First-principles data

| compound | space group | system | functional | remark | result | observed |
|---|---|---|---|---|---|---|
| CoNi4Ag3 | P4mm | - | GGA-PBEsol | - | unit cell dimension a 3.747 Å; c-axis lattice parameter 7.269 Å; crystallographic density Dx 10.04 g/cm3; average nearest-neighbor distance ⟨dNN⟩ 2.487 Å; shortest Ag–neighbor distance in the first coordination shell 2.591 Å; distance from silver to the furthest atom in its first coordination sphere 2.857 Å | - |
| NpBr4 | I41/amd | +2.25% biaxial strain in the (100) plane | r²SCAN | - | cell volume per atom 33.1 A^3/atom | - |
| BaSr3O4 | Pm-3m | - | r²SCAN | - | reciprocal of the direction-averaged inverse hole effective mass 0.893 m_e | - |
| CsTiSe2 | C2/c | -1% biaxial strain in the (100) plane | HSE | - | highest spin magnetic moment among all atomic sites 0.902 Bohr magnetons; strain energy Es 1.006 meV per atom; average of the two in-plane principal stresses (tension taken as positive) -0.368 GPa | - |
| SbGaN2 | P3m1 | at 3 gigapascals | HSE | - | computed minimum direct band gap 0.901 eV | - |
| NbMnRuGa | F-43m | -4.5% equibiaxial strain in (001) | GGA-PBEsol | - | computed E_gap 0.00 eV | - |
| Hf2TiNi4Ge4 | Immm | uniaxial strain ε = -0.8% along [010] | GGA-PBEsol | - | cell volume per atom 14.1 A^3/atom | - |
| ZrCo6Ge4Si2 | P-6m2 | +3% biaxial strain in the (0001) plane | LDA | - | density of states within about 0.4 eV of the Fermi energy 0.724 states/eV per atom | - |
| InAl3As3P | Amm2 | +3% [100]/[001] shear strain | r²SCAN | - | computed E_gap 1.35 eV | - |
| Cs2AuIrCl6 | Fm-3m | - | r²SCAN | - | computed minimum direct band gap 0.266 eV | - |
| Y4AuCd | P4/mmm | - | r²SCAN | - | formation enthalpy -0.41 eV atom⁻¹ | - |
| CuGePSe | R3m | - | r²SCAN | - | cell volume per atom 20.3 A^3/atom | - |
| TiAu6Sn | C2/m | - | PET-OMAD-S (machine-learned potential) | - | bulk modulus 128 GPa | - |
| SiH4 | I-43m | - | HSE06+D3 | - | crystallographic density Dx 0.759 g/cm3; average nearest-neighbor distance ⟨dNN⟩ 1.481 Å; shortest H–neighbor distance in the first coordination shell 1.481 Å; distance from hydrogen to the furthest atom in its first coordination sphere 1.481 Å | - |
| L12 Ni3Ge | Pm-3m | - | PET-OMat-S (machine-learned potential) | - | formation enthalpy -0.28 eV atom⁻¹ | formation enthalpy = -117 kJ/mol |
| TlCdCrBr6 | P312 | - | SevenNet-l3i5 (machine-learned potential) | - | cell volume per atom 34.4 A^3/atom | - |
| C28H30O2S2 | P-1 | at 2 GPa | SCC-DFTB+LJ (tight binding) | - | computed E_gap 1.52 eV | - |
| C6F15P | R-3 | at 4.5 gigapascals | HSE06+D3 | - | ΔV/V0 -17.23 % | - |
| CoPd4Ni8 | C2/m | - | r²SCAN | - | net magnetic moment μ 0.72 Bohr magnetons per atom | - |
| Cu4ZnHgGe2S2Se6 | Cm | - | SCAN0 | - | computed E_gap 1.62 eV | - |
| TaNbC2 | P-6m2 | at 5 gigapascals | WC | - | computed E_gap 0.00 eV | - |
| Ti2Co4AlCu | P4/mmm | at 10 gigapascals | r²SCAN | - | density of states within about 0.4 eV of the Fermi energy 0.383 states/eV per atom | - |
| Sn5S2Se3 | I4/mmm | - | r²SCAN | - | crystallographic density Dx 5.672 g/cm3; average nearest-neighbor distance ⟨dNN⟩ 2.915 Å; unit cell dimension a 4.202 Å; c-axis lattice parameter 29.67 Å; mean distance d_avg of the 6 nearest atoms from the Sn site 2.970 Å | - |
| Ga2Al2As3Sb | R3m | on the lattice of Ga2Al2P3Sb | evGW0@r²SCAN | - | computed E_gap 1.37 eV | - |
| Fe2Al | P-3m1 | - | PET-OMat-S (machine-learned potential) | - | formation enthalpy -0.24 eV atom⁻¹ | - |
| Ti2TaNbNi2Al10 | I4/mmm | - | HSE | - | density of states within about 0.4 eV of the Fermi energy 0.418 states/eV per atom; spin polarization around the Fermi energy -17.96 %; highest spin magnetic moment among all atomic sites 1.076 Bohr magnetons | - |
| L10 FePt | P4/mmm | - | HSE03 | - | density of states within about 0.2 eV of the Fermi energy 0.399 states/eV per atom; spin polarization around the Fermi energy -46.39 %; highest spin magnetic moment among all atomic sites 3.367 Bohr magnetons | ordered moment = 2.8 μB (for Fe, by neutron diffraction, on a bulk sample) |
| In4Al3P4Sb3 | R3m | - | OFR2 | doubtful: it includes the strain energy of another functional's geometry | formation enthalpy -0.27 eV atom⁻¹ | - |
| Ca2SnO4 | Pbam | +1.5% equibiaxial strain in (010) | r²SCAN | doubtful | reciprocal of the direction-averaged inverse hole effective mass 2.004 m_e | - |
| TlPbBr3 | Pnma | - | GGA-PBEsol | - | me* 0.37 m_e | - |
| CrZrNbN3 | I4mm | - | SevenNet-0 (machine-learned potential) | - | stiffness matrix element C44 53.38 GPa; Poisson's ratio from the Hill-averaged bulk and shear moduli 0.341; polycrystalline P-wave velocity 7.457 km/s; S-wave velocity of the polycrystalline material 3.659 km/s; Debye temperature from elastic constants 554.6 K | - |
| Sc4TiCd5 | P4/mmm | - | TM | - | formation enthalpy -0.21 eV atom⁻¹ | - |